Computed values

| crystal | space group | system | functional | remark | atomic volume [Å³/atom] | measured |
|---|---|---|---|---|---|---|
| tetragonal Pt<sub>2</sub>B (platinum boride) | P4/mmm, No. 123 | - | PET-OMat-S (machine-learned potential) | - | 13 | - |
| rhombohedral LuCsCl<sub>2</sub>Br<sub>2</sub> | R3m, No. 160 | - | MACE-MPA-0 (machine-learned potential) | - | 34 | - |
| rhombohedral Nb<sub>3</sub>Sb<sub>2</sub> (niobium antimonide) | R-3m, No. 166 | under 1 GPa | PET-OMat-S (machine-learned potential) | - | 21 | - |
| bcc Cu | - | - | HSE03 | - | 12 | Cu (Fm-3m): volume = 11.58 Å³/atom (diffraction) |
| anti-NiAs-type RhB | - | - | PBEsol | - | 10 | - |
| hexagonal Hf<sub>2</sub>N<sub>2</sub>Se | P6<sub>3</sub>/mmc, No. 194 | biaxial ε<sub>∥</sub> = +0.8%, (0001) plane | r2SCAN | - | 15 | - |
| tetragonal YOCl | P4/nmm, No. 129 | - | GAM | - | 18 | volume = 16.75 Å³/atom (diffraction) |
| triclinic SnZnGePAs | P1, No. 1 | - | r2SCAN | - | 22 | - |
| orthorhombic Co-Ni compound Co<sub>5</sub>Ni | Cmmm, No. 65 | -0.8% axial strain in the [100] direction | HSEsol | - | 11 | - |
| cubic InTe (indium telluride) | Fm-3m, No. 225 | -1% axial strain in the [110] direction | r2SCAN | - | 30 | unstrained InTe (Fm-3m): volume = 29.22 Å³/atom (diffraction) |
| KSc2Cl6 | P-31m | - | r2SCAN | - | 29 | - |
| Te2SeSO8 | Cm | -1.6% uniaxial strain along [100] | r2SCAN | - | 15 | - |
| B2 AlFe | - | -1% axial strain in the [110] direction | MEAM (force field) | - | 12 | unstrained AlFe (Pm-3m): volume = 12.32 Å³/atom (diffraction) |
| monoclinic ordered Sc<sub>0.25</sub>Ga<sub>0.25</sub>Al<sub>0.5</sub>N | Cm, No. 8 | - | r2SCAN | - | 12 | - |
| AlNbO4 | P21212 | +0.5% biaxial strain in the (100) plane | PBEsol | - | 10 | - |
| Ta3N5 | Cmcm | +1.5% uniaxial strain along [100] | r2SCAN | - | 13 | unstrained Ta3N5 (Cmcm): volume = 12.82 Å³/atom (diffraction) |
| Zr2CrAg | P4/mmm | +1% biaxial strain in the (001) plane | r2SCAN | - | 19 | - |
| rhombohedral InBiSe<sub>2</sub> (indium bismuth selenide) | R3m, No. 160 | +1.5% axial strain in the [1-100] direction | LDA | - | 28 | - |
| rhombohedral Ni<sub>3</sub>InSnS<sub>2</sub> (nickel indium tin sulfide) | R-3m, No. 166 | biaxial ε<sub>∥</sub> = +0.75%, (0001) plane | HSE06 | - | 16 | - |
| Ag2Se3 | R-3m | - | LDA | - | 20 | - |
| SiH3Cl | Cmc21 | - | vdW-DF | - | 17 | - |
| triclinic ordered Mg<sub>0.5</sub>Cd<sub>0.25</sub>Zn<sub>0.25</sub>S | P1, No. 1 | - | HSE06 | - | 23 | - |
| Ag2Te3 | Fdd2 | - | PBEsol | - | 29 | - |
| SnTeS4 | P-1 | -0.5% biaxial strain in the (100) plane | r2SCAN+D3(BJ) | - | 24 | - |
| pentaerythritol (C<sub>5</sub>H<sub>12</sub>O<sub>4</sub>) | - | - | r2SCAN+rVV10 | - | 7 | volume = 7.49 Å³/atom (15 K, diffraction) |
| hexagonal Mg-Y-Pt-Cu compound Mg<sub>3</sub>Y<sub>3</sub>PtCu<sub>2</sub> | P-62m, No. 189 | under 4 GPa | OFR2 | - | 20 | - |
| orthorhombic ordered Sc<sub>4</sub>Al<sub>0.5</sub>In<sub>0.5</sub>BiN<sub>2</sub> | Imm2, No. 44 | biaxial ε<sub>∥</sub> = +1%, (001) plane | PBEsol | - | 17 | - |
| orthorhombic Mn-Fe-Ga compound MnFe<sub>5</sub>Ga<sub>6</sub> | Immm, No. 71 | - | PBEsol | not the ground state | 12 | - |
| θ-Al2Cu | I4/mcm | -0.75% uniaxial strain along [100] | PBEsol | - | 14 | unstrained Al2Cu (I4/mcm): volume = 14.96 Å³/atom (diffraction) |
| trigonal GeAs<sub>4</sub>STe<sub>6</sub> | P-3m1, No. 164 | - | rev-vdW-DF2 | - | 27 | - |
| cubic CoNaCs<sub>2</sub>C<sub>6</sub>N<sub>6</sub> | Fm-3m, No. 225 | biaxial ε<sub>∥</sub> = +2.4%, (001) plane | MACE-MPA-0 (machine-learned potential) | - | 22 | - |
| triclinic C<sub>18</sub>H<sub>12</sub>N<sub>4</sub> | P-1, No. 2 | under 2 GPa | r2SCAN+D3(BJ) | - | 9 | C18H12N4 (P-1) at ambient pressure: volume = 11.19 Å³/atom (295 K, diffraction) |